We ran SevenNet-0 (machine-learned potential) on Ni3In2Bi (P-6m2) and found that its lowest optical phonon at the zone centre (negative if imaginary) is 60.70 cm⁻¹.

When AgAl3As2Se2 (P-4m2) is calculated with PET-OMAD-S (machine-learned potential), the lowest optical phonon at the zone centre (negative if imaginary) is 45.59 cm⁻¹, the mean lattice thermal conductivity at 300 K is 3.310 W/(m K), the lattice thermal conductivity across the c axis at 300 K is 4.346 W/(m K), the lattice thermal conductivity along the c axis at 300 K is 1.238 W/(m K) and the mean lattice thermal conductivity at 300 K with a single isotope of each element is 3.335 W/(m K).

When WTi3 (Cmmm) is calculated with DFT-r2SCAN, the lowest optical phonon at the zone centre (negative if imaginary) is -118.3 cm⁻¹.

We ran DFT-PBEsol on MgHgSn2As3P (P1) ((001) in-plane biaxial strain of +2.25%, no out-of-plane cell relaxation) and found that its lowest optical phonon at the zone centre (negative if imaginary) is 40.63 cm⁻¹.

When Ca2Co2Ge2C (C2/m) is calculated with PET-OMat-S (machine-learned potential), the lowest optical phonon at the zone centre (negative if imaginary) is 113.8 cm⁻¹.

We ran MACE-MPA-0+D3(BJ) (machine-learned potential) on Cu3AgCl4 (I-42m) (biaxially strained by -1.6% in the (001) plane) and found that its lowest optical phonon at the zone centre (negative if imaginary) is 17.04 cm⁻¹.

We ran DFT-r2SCAN on IrAl5 (Pmmm) (biaxially strained by +0.8% in the (010) plane) and found that its lowest optical phonon at the zone centre (negative if imaginary) is 115.0 cm⁻¹.

We ran DFT-PBEsol on NaLiZrSe3 (C2/m) (+1.6% biaxial strain in the (001) plane, other dimensions held) and found that its lowest optical phonon at the zone centre (negative if imaginary) is 55.28 cm⁻¹.

When RbBe2F5 (C2) (strained +4.5% in shear between [010] and [100]) is calculated with DFT-PBEsol, the lowest optical phonon at the zone centre (negative if imaginary) is 47.07 cm⁻¹, the mean electronic relative permittivity is 1.883 and the long-wavelength refractive index (mean over directions) is 1.372. As measured, unstrained RbBe2F5 (phase not stated) has a refractive index of 1.332 (mean index).

When CaZnP (C2/m) is calculated with PET-MAD-S 1.6+D3(BJ) (machine-learned potential), the lowest optical phonon at the zone centre (negative if imaginary) is 110.5 cm⁻¹.

We ran DFT-r2SCAN on Ti2Se3 (R-3c) and found that its lowest optical phonon at the zone centre (negative if imaginary) is 86.06 cm⁻¹.

When CaZr2Ni2 (I4/mmm) is calculated with DFT-r2SCAN, the lowest optical phonon at the zone centre (negative if imaginary) is 115.0 cm⁻¹.

When In3Al4P4As3 (R3m) (at p = 4 GPa) is calculated with DFT-PBEsol, the lowest optical phonon at the zone centre (negative if imaginary) is 30.35 cm⁻¹.

When SrHfPt2 (P4/mmm) is calculated with DFT (LDA), the lowest optical phonon at the zone centre (negative if imaginary) is 79.89 cm⁻¹.

When fergusonite LuNbO4 (biaxially strained by +1% in the (001) plane) is calculated with DFT-PBEsol, the lowest optical phonon at the zone centre (negative if imaginary) is 107.3 cm⁻¹.

We ran PET-OMat-S (machine-learned potential) on YCo3B2 (P6/mmm) (at p = 20 GPa) and found that its lowest optical phonon at the zone centre (negative if imaginary) is 173.2 cm⁻¹.

We ran vdW-DF3-opt2 on SrCa2F6 (P-31m) and found that its lowest optical phonon at the zone centre (negative if imaginary) is 65.69 cm⁻¹.

When V4SnB2Se (P-6m2) is calculated with DFT-PBEsol, the lowest optical phonon at the zone centre (negative if imaginary) is 92.82 cm⁻¹, the resistivity from phonons at 300 K (in the basal plane) is 23.57 μΩ cm, the resistivity from phonons at 300 K (along c) is 49.55 μΩ cm, the electron-phonon coupling constant λ is 0.282 and the electrons' mean free path at 300 K is 5.744 nm.

When Ca2InCuP2 (P-6m2) is calculated with DFT (LDA), the lowest optical phonon at the zone centre (negative if imaginary) is -134.9 cm⁻¹.

When Mg3ZrPt4 (Im-3m) is calculated with DFT-PBEsol, the lowest optical phonon at the zone centre (negative if imaginary) is 35.85 cm⁻¹.

When Al4AuCu (I422) is calculated with DFT-r2SCAN, the lowest optical phonon at the zone centre (negative if imaginary) is 86.31 cm⁻¹.

When CdGeAsSb (Cc) is calculated with DFT-PBEsol, the lowest optical phonon at the zone centre (negative if imaginary) is 35.17 cm⁻¹.

We ran DFT-PBEsol on wolframite-type MgMoO4 (P2/c) and found that its lowest optical phonon at the zone centre (negative if imaginary) is 109.7 cm⁻¹, its mean electronic relative permittivity is 4.867 and its long-wavelength refractive index (mean over directions) is 2.206. Measurements on MgMoO4 (C2/m) find a refractive index of 1.84 (powder, at 589 nm, greatest principal value, grain immersion in white light).

We ran DFT-PBEsol on ZrNbCO (P4/mmm) and found that its lowest optical phonon at the zone centre (negative if imaginary) is 98.86 cm⁻¹, its resistivity from phonons at 300 K (in the basal plane) is 19.91 μΩ cm, its resistivity from phonons at 300 K (along c) is 42.02 μΩ cm, its electron-phonon coupling constant λ is 1.013 and its electrons' mean free path at 300 K is 3.266 nm.